DFT results

Crystal	Symmetry	System	Theory	Remark	Result	experiment
orthorhombic ordered Sr$_{0.5}$Ca$_{0.5}$TiO$_3$	#26	bromine-on-oxygen substitution (BrO) (site 4 of 4), substitution level 1/24	r2SCAN+D3(BJ)	-	calculated max. energy gap near E$_F$ 2.631 eV; calculated highest occupied to lowest unoccupied eigenvalue gap 0.000 eV	-
monoclinic Ga$_5$AlNP$_5$	#6	neutral phosphorus-on-gallium antisite (PGa) (site 4 of 5), 24 atoms/cell	r²SCAN	-	calculated max. energy gap near E$_F$ 0.318 eV	-
Ag4TiSe4	I-42m	Hf substituting for Ti, 1 in 4	GGA-PBEsol	-	calculated max. energy gap near E$_F$ 0.863 eV; calculated highest occupied to lowest unoccupied eigenvalue gap 0.863 eV	-
orthorhombic Fr$_2$MgS$_2$	#72	neutral francium vacancy (VFr), 30 atoms/cell	r²SCAN	-	calculated max. energy gap near E$_F$ 2.792 eV; calculated highest occupied to lowest unoccupied eigenvalue gap 0.000 eV	-
ScIn2AlN4	P2/m	As substituting for N (next to 2 Al, 3 In and 1 Sc), 1 in 16	DFT-LDA	-	calculated max. energy gap near E$_F$ 0.813 eV; calculated highest occupied to lowest unoccupied eigenvalue gap 0.813 eV	-
tetragonal CoCr$_2$O$_4$	#141	gallium-on-cobalt substitution (GaCo), substitution level 1/4	r2SCANh	doubtful: the moment doesn't fit the electron count, so bands are partly filled on this k-mesh	calculated max. energy gap near E$_F$ 1.992 eV; calculated highest occupied to lowest unoccupied eigenvalue gap 0.000 eV; cell spin magnetic moment 15.75 μ_B; largest local spin magnetic moment μ$_{spin}$ 2.959 μ_B	undoped CoCr2O4 (Fd-3m): band gap = 2.5 eV (single crystal, 10 K, optical conductivity onset from reflectivity)
rhombohedral Ga$_7$P$_6$As	#160	zinc-on-gallium substitution (ZnGa) (site 6 of 7), substitution level 1/21	GGA-PBEsol	doubtful: it relaxed to a cell whose proportions differ from the given one's by over 8%	calculated max. energy gap near E$_F$ 1.036 eV; calculated highest occupied to lowest unoccupied eigenvalue gap 0.000 eV	-
orthorhombic Ba$_3$Sr$_4$O$_7$	#71	sulfur-on-oxygen substitution (SO) (site 4 of 4), substitution level 1/14	HSE	-	calculated max. energy gap near E$_F$ 3.692 eV; calculated highest occupied to lowest unoccupied eigenvalue gap 3.692 eV	-
cubic TaRhCuGa	#216	neutral tantalum vacancy (VTa), 32 atoms/cell	HSE	-	calculated max. energy gap near E$_F$ 0.379 eV; calculated highest occupied to lowest unoccupied eigenvalue gap 0.000 eV	-
tetragonal AgCuAl$_2$Te$_4$	#82	sulfur-on-tellurium substitution (STe), substitution level 1/16	PBE0+SOC	-	calculated max. energy gap near E$_F$ 2.504 eV; calculated highest occupied to lowest unoccupied eigenvalue gap 2.504 eV	-
monoclinic ZnMoO$_4$	#13	mercury-on-zinc substitution (HgZn), substitution level 1/4	PBE0-1/3	doubtful: it relaxed to a cell whose proportions differ from the given one's by over 8%	calculated max. energy gap near E$_F$ 4.886 eV; calculated highest occupied to lowest unoccupied eigenvalue gap 4.886 eV	ZnMoO4 (P2/c): optical gap = 3.17 eV (at an unstated temperature, by optical absorption, on a powder of microcrystals)
Rb2NaRhBr6	P-3m1	neutral F interstitial, 30-atom cell	HSE	-	calculated max. energy gap near E$_F$ 1.571 eV; calculated highest occupied to lowest unoccupied eigenvalue gap 0.418 eV; cell spin magnetic moment 1 μ_B; largest local spin magnetic moment μ$_{spin}$ 0.702 μ_B	-
monoclinic Na$_2$MnGeO$_4$	#7	-	r2SCAN+rVV10	-	calculated max. energy gap near E$_F$ 1.342 eV; calculated highest occupied to lowest unoccupied eigenvalue gap 1.342 eV	-
rhombohedral Sr$_3$Sc$_4$O$_9$	#146	lead-on-scandium substitution (PbSc) (site 2 of 4), substitution level 1/8	RS-DDH	-	calculated max. energy gap near E$_F$ 1.921 eV; calculated highest occupied to lowest unoccupied eigenvalue gap 1.419 eV; cell spin magnetic moment 1 μ_B; largest local spin magnetic moment μ$_{spin}$ 0.185 μ_B	-
chalcopyrite AgGaSe$_2$	-	-	GW (G0W0@r2SCAN)	-	calculated max. energy gap near E$_F$ 1.199 eV; calculated highest occupied to lowest unoccupied eigenvalue gap 1.199 eV	band gap = 1.7 eV (optical absorption edge)
monoclinic AlB$_2$P$_2$As	#4	neutral arsenic-on-phosphorus antisite (AsP) (next to 4 B), 48 atoms/cell	DSH	-	calculated max. energy gap near E$_F$ 0.891 eV; calculated highest occupied to lowest unoccupied eigenvalue gap 0.891 eV	-
rhombohedral SrGa$_2$B$_2$O$_7$	#155	germanium-on-gallium substitution (GeGa), 25% Ge substitution	DD-r2SCANH	doubtful: the moment doesn't fit the electron count, so bands are partly filled on this k-mesh	calculated max. energy gap near E$_F$ 4.102 eV; calculated highest occupied to lowest unoccupied eigenvalue gap 0.000 eV; cell spin magnetic moment 0.778 μ_B; largest local spin magnetic moment μ$_{spin}$ 0.235 μ_B	-
trigonal SiBi$_4$Te$_7$	#164	lead-on-bismuth substitution (PbBi) (site 2 of 2), 6.25% Pb substitution	TASK	-	calculated max. energy gap near E$_F$ 0.711 eV; calculated highest occupied to lowest unoccupied eigenvalue gap 0.000 eV	-
rhombohedral BiFeO$_3$	-	zinc-on-bismuth substitution (ZnBi), substitution level 1/6	HSE12	-	calculated max. energy gap near E$_F$ 2.707 eV; calculated highest occupied to lowest unoccupied eigenvalue gap 0.537 eV; cell spin magnetic moment 1 μ_B; largest local spin magnetic moment μ$_{spin}$ 4.170 μ_B	-
BaSrTiSe4	P21/m	Al substituting for Ti, 1 in 4	r²SCAN	-	calculated max. energy gap near E$_F$ 1.774 eV; calculated highest occupied to lowest unoccupied eigenvalue gap 0.000 eV	-
triclinic In$_5$AlNP$_5$	#1	oxygen-on-nitrogen substitution (ON), substitution level 1/4	HSE	-	calculated max. energy gap near E$_F$ 0.215 eV; calculated highest occupied to lowest unoccupied eigenvalue gap 0.000 eV	-
triclinic Hg$_2$Zn$_5$Se$_2$Te$_5$	#1	bismuth-on-mercury substitution (BiHg) (next to 4 Te), substitution level 1/4	HSE	-	calculated max. energy gap near E$_F$ 0.857 eV; calculated highest occupied to lowest unoccupied eigenvalue gap 0.000 eV	-
orthorhombic MgHN	#40	phosphorus-on-nitrogen substitution (PN), substitution level 1/16	evGW0@r2SCAN	-	calculated max. energy gap near E$_F$ 4.381 eV; calculated highest occupied to lowest unoccupied eigenvalue gap 4.381 eV	-
palmierite-type Ba$_3$Nb$_2$O$_8$	-	indium-on-niobium substitution (InNb), substitution level 1/4	HSE	-	calculated max. energy gap near E$_F$ 3.043 eV; calculated highest occupied to lowest unoccupied eigenvalue gap 0.690 eV; cell spin magnetic moment 2 μ_B; largest local spin magnetic moment μ$_{spin}$ 0.633 μ_B	-
K2AuMnBr6	P-1	Cs substituting for K, 1 in 6	HSE	doubtful	calculated max. energy gap near E$_F$ 1.785 eV	-
4H-ZnS	#186	-	vdW-DF-cx	-	calculated max. energy gap near E$_F$ 2.383 eV; calculated highest occupied to lowest unoccupied eigenvalue gap 2.383 eV	band gap = 3.85 eV (4H)
tetragonal ordered Cs$_{0.5}$Rb$_{0.5}$CaBi	#99	neutral bismuth interstitial (Bi$_{\mathrm{i}}$), 24 atoms/cell	AM05	doubtful	calculated max. energy gap near E$_F$ 0.248 eV	-
trigonal NaFeAlH$_6$	#149	-	HSE	-	calculated max. energy gap near E$_F$ 3.507 eV; calculated highest occupied to lowest unoccupied eigenvalue gap 3.507 eV	-
alpha-AgGaO$_2$	#166	aluminum-on-gallium substitution (AlGa), substitution level 1/13	HSE	-	calculated max. energy gap near E$_F$ 2.086 eV; calculated highest occupied to lowest unoccupied eigenvalue gap 2.086 eV	undoped AgGaO2 (R-3m): optical gap = 2.38 eV (optical onset)
orthorhombic TaCl$_3$Br	#71	neutral bromine interstitial (Br$_{\mathrm{i}}$), 30 atoms/cell	HSE06+D3(BJ)	-	calculated max. energy gap near E$_F$ 1.383 eV; calculated highest occupied to lowest unoccupied eigenvalue gap 1.383 eV; cell spin magnetic moment 1 μ_B; largest local spin magnetic moment μ$_{spin}$ 0.314 μ_B	-
Bi2SiO5	Cmc21	-	optB86b-vdW	-	calculated max. energy gap near E$_F$ 2.814 eV; calculated highest occupied to lowest unoccupied eigenvalue gap 2.814 eV	-
orthorhombic Pb$_6$S$_5$Se	#47	-	HISS+SOC	-	calculated max. energy gap near E$_F$ 0.422 eV; calculated highest occupied to lowest unoccupied eigenvalue gap 0.422 eV	-